TiZr2HfO8 (#35) by PET-MAD-S 1.6+D3(BJ) (machine-learned potential) → volume 12.1 Å³ per atom
NbTaLi2O6 (#146), +1.5% (10-10) biaxial strain by DFT (PBEsol) → volume 11.3 Å³ per atom
CuCoAl2 (#123), [110] axis strained uniaxially by +0.8% by DFT-LDA → volume 11.7 Å³ per atom
layered perovskite MoSr2O4 by DFT-LDA → volume 13.4 Å³ per atom
Ga2PAs (#115) by DFT (PBE) → volume 22.3 Å³ per atom
wurtzite ZnO by PBE+SOC → volume 12.3 Å³ per atom [experiment: volume = 11.90 Å³/atom (293 K, diffraction)]
TaCuS3 (#38) by DFT (PBEsol) → volume 17.2 Å³ per atom [experiment: TaCuS3 (Pnma): volume = 19.80 Å³/atom (diffraction)]
α-Bi2Mg3 (#164) by vdW-DF-C09 → volume 28.2 Å³ per atom
Sn2SSe (#166) by DFT (PBE) → volume 26.7 Å³ per atom
Te (#221), [110] axis strained uniaxially by -2% by PET-OMat-S (machine-learned potential) → volume 32.7 Å³ per atom [experiment: unstrained Te (P3121): volume = 34.00 Å³/atom (diffraction)]
HfZr3O8 (P-42m) by MACE-MPA-0 (machine-learned potential) → volume 11.7 Å³ per atom
ZnGeO3 ilmenite by DFT (PBEsol) → volume 9.9 Å³ per atom
LaLuO3 (P3m1) by DFT (PBE) → volume 15.0 Å³ per atom
Ga3P2Sb (#119), -3% (110) biaxial strain by DFT (PBEsol) → volume 21.9 Å³ per atom
diamond cubic Si by Tersoff (force field) → volume 20.0 Å³ per atom [experiment: volume = 20.02 Å³/atom (diffraction)]
WNbGeSi3 (#38) by PET-OMAD-S (machine-learned potential) → volume 14.2 Å³ per atom